Simulation summary

Measurements on GeO4Zr (I41/a) find a volume of 10.41 Å³/atom (diffraction). GeO4Zr (P21212) was studied in rigid-ion Morse (force field), where its volume equals 11.0 Å³/atom. In experiments on Al2O3 (R-3c), the volume is 8.50 Å³/atom (diffraction). Al2O3 (R-3) was studied in r2SCAN+rVV10, where its volume equals 8.9 Å³/atom. Mo3Se2Te6W (P3m1) (+4.5% biaxial strain in the (0001) plane) was studied in rev-vdW-DF2, where its volume equals 25.7 Å³/atom. ZrAu4 (Pnma) was studied in EAM (force field), where its volume equals 18.8 Å³/atom. Experiment gives unstrained O2Si (P3221) a volume of 12.54 Å³/atom (diffraction). O2Si (I-4) (+1.5% biaxial strain in the (110) plane) was studied in PET-OMAD-S (machine-learned potential), where its volume equals 16.7 Å³/atom. Ba2O6SnTi (P4/mmm) (-1% biaxial strain in the (110) plane) was studied in PBEsol, where its volume equals 13.1 Å³/atom. When unstrained Cu2FeS4Sn (I-42m) is measured, the volume is 19.91 Å³/atom (diffraction). Within PET-OMat-S (machine-learned potential), Cu2FeS4Sn (I-42m) (+4.5% uniaxial strain along [110]) is found to have a volume of 20.3 Å³/atom. C5Ge (P3m1) was studied in optB88-vdW, where its volume equals 7.9 Å³/atom. BrGe3I5 (P3m1) was studied in LDA, where its volume equals 32.4 Å³/atom. As measured, unstrained CSi (P63mc) has a volume of 10.34 Å³/atom (diffraction). Within non-SCC DFTB (tight binding), 2H-CSi (+0.75% biaxial strain in the (0001) plane) is found to have a volume of 10.7 Å³/atom. N2NbTa (P3m1) (at 10 GPa) was studied in PBEsol, where its volume equals 12.3 Å³/atom. Within PBE+U, Pr2MnNiO6 (P21/c) is found to have a volume of 11.9 Å³/atom. MgCd2Te3 (P3m1) was studied in PBEsol, where its volume equals 34.0 Å³/atom. Measurements on Co (Fm-3m) find a volume of 11.13 Å³/atom (291 K, diffraction). Co (Fm-3m) was studied in RPBE, where its volume equals 11.2 Å³/atom. Within rev-vdW-DF2, HfO3Sn (R-3) (+3% biaxial strain in the (0001) plane) is found to have a volume of 17.6 Å³/atom. As measured, ZnO (P63mc) has a volume of 11.90 Å³/atom (293 K, diffraction). ZnO (F-43m) was studied in r2SCAN, where its volume equals 11.9 Å³/atom. Within PET-OMAD-S (machine-learned potential), BInP2 (P-4m2) is found to have a volume of 17.5 Å³/atom. Within PBE+D3, InGaSe2 (P-6m2) is found to have a volume of 27.6 Å³/atom. Nb4CrN5 (R-3m) was studied in MACE-MPA-0 (machine-learned potential), where its volume equals 10.5 Å³/atom. Within SevenNet-0 (machine-learned potential), AsBi4IO4 (C2/m) is found to have a volume of 20.6 Å³/atom. Within LDA, Ir2Si (P63/mmc) is found to have a volume of 13.4 Å³/atom. CsMnO8Sn3 (Pc) was studied in PBE+U, where its volume equals 14.3 Å³/atom. GePt6Si2 (P31m) (+1.5% biaxial strain in the (0001) plane) was studied in PBEsol (remark: doubtful: the cell's symmetry or starting geometry may have kept it from a lower structure), where its volume equals 14.7 Å³/atom. Within EAM (force field), Pd2Pt (I4/mmm) (-1% uniaxial strain along [100]) is found to have a volume of 14.7 Å³/atom. Hg-1223 (Ba2Ca2Cu3HgO8) was studied in PBEsol, where its volume equals 14.7 Å³/atom. MoReS2Se2 (P-6m2) was studied in r2SCAN+D3(BJ), where its volume equals 19.4 Å³/atom. Within PET-OMat-S (machine-learned potential), Ag2CoSn (P4/nmm) is found to have a volume of 17.0 Å³/atom. Cd4S3Se (P-43m) was studied in PBEsol, where its volume equals 25.6 Å³/atom. CoGa4Nd (Cmcm) was studied in PBE, where its volume equals 18.0 Å³/atom. Within PBE, BiFe5Na2 (Cmcm) is found to have a volume of 17.7 Å³/atom. Within PET-OMAD-S (machine-learned potential), Cd2MgSe3 (P3m1) is found to have a volume of 27.5 Å³/atom. GeO6Zn5 (P3m1) was studied in SevenNet-0 (machine-learned potential), where its volume equals 13.0 Å³/atom.